Simulation summary

| formula | space group | case | functional | calculated band gap [eV] | experiment |
|---|---|---|---|---|---|
| Ag2 La4 Ru1 | C2/m, No. 12 | P = 6 GPa | r2SCAN+SOC | 0.00 | - |
| F3 P1 | Ama2, No. 40 | - | GW (G0W0@r2SCAN) | 10.28 | - |
| Mg1 Se2 Zn1 | Pmc2₁, No. 26 | - | revPBE0 | 3.71 | - |
| BaSrO4 | C2/m | at 4 GPa | evGW@r2SCAN | 5.41 | - |
| AuAg | I41/amd | started as Fddd | hybrid DFT (HSE06) | 0.00 | - |
| C3 Hf2 Mo2 | R3̄m, No. 166 | - | HISS | 0.00 | - |
| Hf4 Ru3 Zn1 | P4/mmm, No. 123 | P = 6 GPa | hybrid DFT (HSE06) | 0.00 | - |
| α-TeO₂ | - | +2% isotropic strain within the (001) plane | hybrid DFT (HSE06) | 4.00 | unstrained TeO2 (P43212): band gap 3.69 eV (powder, 295 K, diffuse reflectance) |
| Ge1 I2 O2 Sn1 | P4mm, No. 99 | using the GeSnO₂Br₂ cell parameters | rev-vdW-DF2 | 0.00 | - |
| C₁₄H₁₀N₄O₄ | P1̄, No. 2 | - | HSE06+D3(BJ) | 4.26 | - |
| MgLaIrGe2 | I-4m2 | +1.2% uniaxial strain along [001] | hybrid DFT (HSE06) | 0.00 | - |
| C₆H₄Br₂O₂Se | Pc, No. 7 | P = 0.5 GPa | HSE06+D3(BJ) | 4.01 | - |
| As6 Bi1 K3 Se12 | P3̄, No. 147 | uniaxially strained by +2% along [11̄00] | DFT (r2SCAN) | 1.70 | - |
| Lu1 O7 Si2 Y1 | C2, No. 5 | - | hybrid DFT (HSE06) | 6.57 | - |
| Ba1 Mo1 S4 | I4₁/a, No. 88 | +2.4% isotropic strain within the (001) plane | DFT-PBEsol | 0.98 | - |
| fluorite-type PtSn₂ | - | -1.5% isotropic strain within the (111) plane | hybrid DFT (HSE06) | 0.00 | - |
| Cu2 Se2 Si1 Te2 Zn1 | Fmm2, No. 42 | P = 8 GPa | DFT (LDA) | 0.28 | - |
| As2 La2 Mn1 S2 Zn1 | P4̄m2, No. 115 | - | hybrid DFT (HSE06) | 0.78 | - |
| Mn1 Nb2 Te4 | C2/m, No. 12 | 120-degree spiral spin configuration | hybrid DFT (HSE06) | 0.00 | - |
| Se1 Sn1 | Pm3̄m, No. 221 | - | hybrid DFT (HSE06) | 0.00 | Se1 Sn1 (orthorhombic distorted rocksalt): band gap 0.9 eV |
| B6 Bi3 P1 Sb2 | P3m1, No. 156 | uniaxially strained by +2.4% along [11̄00] | HSEsol | 0.21 | - |
| Cd1 Ge1 In1 Te4 Tl1 | I222, No. 23 | using the TlInCdGeSe₄ cell parameters | DFT-PBEsol | 0.00 | - |
| S1 Se1 Te2 Zn4 | Cm, No. 8 | - | evGW0@r2SCAN | 2.20 | - |
| Al1 Cl6 Sb1 | C2/m, No. 12 | +1% isotropic strain within the (010) plane | rev-vdW-DF2 | 3.18 | - |
| B2 Cr1 Ga1 O6 | R3̄, No. 148 | uniaxially strained by +2.25% along [0001] | hybrid DFT (HSE06) | 5.06 | - |
| Cd2 Hf1 N4 Zr1 | P2/m, No. 10 | using the Mg₂HfZrN₄ cell parameters | HISS+SOC | 3.39 | - |
| Cu2Sb-type MnAlGe | P4/nmm | -1.5% biaxial strain in the (001) plane | hybrid DFT (HSE06) | 0.00 | unstrained MnAlGe (P4/nmm): band gap 0 eV (metallic, no gap) |
| Al1 Ba1 In1 Po4 | P4₂22, No. 93 | - | hybrid DFT (HSE06) | 1.20 | - |
| Br6 Hf1 V1 | P3̄1m, No. 162 | collinear up-up-down state | GW (G0W0@r2SCAN) | 2.13 | - |
| Mg1 S4 V2 | Fd3̄m, No. 227 | ↑↑↓↓ | SCAN+rVV10 | 0.00 | - |
| C₂₄H₁₂B₂N₄S₄ | P1̄, No. 2 | P = 2 GPa | DFT (LDA) | 0.46 | - |
| Co1 W1 | Pm3̄m, No. 221 | using the CoFe cell parameters | PBEsol+SOC | 0.00 | - |